Computed values

Compound	Symmetry	System	measured	Method	Remark	Ionization potential [eV]
YSc2In3N6	C2/m	(100) surface, 20.9 Å film	-	PBE	-	4.33
tetragonal LiBeAs	P4/nmm	(100) surface plane, film 7.5 angstroms in thickness	-	AM05	-	4.09
antifluorite disodium telluride	-	(311) surface plane, film 8.7 angstroms in thickness	-	LDA	-	3.87
zinc-blende cadmium(II) sulfide	-	(110) surface plane, film 4.1 angstroms in thickness	CdS (phase not stated): ionisation energy = 6.7 eV (single crystal, (110) face, 1x1 surface)	PBE	-	6.00
caesium chloride (CsCl)	-	(110) film, slab thickness of about 14 Å	-	PBEsol	-	5.45
Cu2GaAlO4	P-3m1	(11-20) surface, 7.4 Å film	-	HSE06	-	5.65
hexagonal RbSrCO₃F	P6̄m2	(112̄0) surface plane, film 7.9 angstroms in thickness	-	PBEsol	-	5.31
trigonal LuYO₃	P3m1	(112̄0) surface plane, film 7.2 angstroms in thickness	-	BLYP	-	3.99
monoclinic ordered GeS₀.₅Te₀.₅	Cm	(010) surface plane, film 8.1 angstroms in thickness	-	PBE	-	4.94
cadmium(II) iodide (CdI₂)	-	sheet, biaxially strained in-plane by +2.25%	-	PBEsol	-	6.44
trigonal ordered In₀.₅Ga₀.₅N	P3m1	(112̄0) surface plane, film 6.7 angstroms in thickness	-	PBEsol	-	5.54
tetragonal LuOBiS₂	P4/nmm	sheet, 1-layer slab	-	r2SCAN+rVV10	-	4.92
hexagonal tripotassium phosphide (K₃P)	P6₃/mmc	(0001) surface plane, film 9.7 angstroms in thickness	-	PBE0@PBE	-	2.90
monoclinic dicopper tin trisulfide (Cu₂SnS₃)	Cc	(010) surface plane, film 17.2 angstroms in thickness	Cu2SnS3 (Cc): ionisation energy = 5.18 eV (powder, photoemission yield spectroscopy)	PBE+D3	-	4.93
PdSeS	Pca21	(100) surface, 5.8 Å film	-	WC	-	5.45
rhombohedral ordered Ga₀.₈Al₀.₂Sb	R3m	(112̄0) surface plane, film 8.7 angstroms in thickness	-	PW91	-	4.62
monoclinic molybdenum sulfoselenide (MoSeS)	Pm	sheet, 2 monolayers	-	HSE06@PBE	doubtful	5.30
rhombohedral ordered In₀.₅Ga₀.₅As₀.₅Sb₀.₅	R3m	(112̄0) surface plane, film 8.8 angstroms in thickness	-	PBEsol+D3(BJ)	-	4.80
orthorhombic AgTlSe	Pnma	(010) surface plane, film 11.5 angstroms in thickness	-	PBEsol	-	4.73
cristobalite-type germanium oxide	P4₁2₁2	(001) surface plane, film 7.2 angstroms in thickness	-	PBE0@PBE	-	9.88
trigonal In₂AlSb₂As	P3m1	(112̄0) surface plane, film 8.9 angstroms in thickness	-	PBE	-	4.62
rhombohedral ordered AlP₀.₅As₀.₅	R3m	(112̄0) surface plane, film 9.9 angstroms in thickness	-	revPBE	-	5.41
orthorhombic ordered CdS₀.₈Se₀.₂	Imm2	(100) surface plane, film 8.3 angstroms in thickness	-	PBE	-	5.97
trigonal ordered PbS₀.₅Se₀.₅	P3m1	(112̄0) surface plane, film 5.0 angstroms in thickness	-	HSE06@PBE	-	4.89